r²SCAN, of the electrons alone, at long wavelengths gives KNbB2O6 (Pmn21) a birefringence magnitude of 0.017 and a real part of the refractive index of 1.783.

r²SCAN, of the electrons alone predicts that K₃SbTe₃ (P2₁3) has a birefringence magnitude of 0.000 and a real part of the refractive index of 2.197.

r²SCAN, of the electrons alone, at long wavelengths gives TlPbCl₃ (R3c) a birefringence magnitude of 0.056 and a real part of the refractive index of 2.012.

r²SCAN, of the electrons alone, at long wavelengths predicts that TlVO3 (Cm) has a birefringence magnitude of 0.305 and a real part of the refractive index of 2.508.

r²SCAN, of the electrons alone, at long wavelengths predicts that TiSiSe4 (C2/m) has a birefringence magnitude of 1.143 and a real part of the refractive index of 3.190.

In the lab, BiOBr (layered BiOBr, P4/nmm) shows a refractive index of 2.2 (nanostructure, at 1550 nm, in the basal plane, spectral ellipsometry). HSE06, of the electrons alone, at long wavelengths predicts that tetragonal BiOBr (P4/nmm) has a birefringence magnitude of 0.492 and a real part of the refractive index of 2.237.

HSE06, of the electrons alone, at long wavelengths gives NaMoO₃F (Pnma) a birefringence magnitude of 0.262 and a real part of the refractive index of 1.718.

r²SCAN, of the electrons alone, at long wavelengths predicts that Rb2KAs (Fm-3m) has a birefringence magnitude of 0.000 and a real part of the refractive index of 2.420.

In the lab, PbCl2 (Pnma) shows a refractive index of 2.199 (298 K). r²SCAN, of the electrons alone, at long wavelengths predicts that orthorhombic PbCl₂ has a birefringence magnitude of 0.058 and a real part of the refractive index of 2.172.

r²SCAN, of the electrons alone, at long wavelengths predicts that Y₂AsO₄(N₃) (P-1) has a birefringence magnitude of 0.252 and a real part of the refractive index of 1.919.

r²SCAN, of the electrons alone, at long wavelengths predicts that Ag₂Te₃ (P2₁2₁2) has a birefringence magnitude of 0.344 and a real part of the refractive index of 4.120.

Experiment gives Bi2O3 (monoclinic, P21/c) a refractive index of 2.45 (at 589 nm, only one index listed). r²SCAN, of the electrons alone, at long wavelengths predicts that HP-Bi₂O₃ has a birefringence magnitude of 0.020 and a real part of the refractive index of 2.590.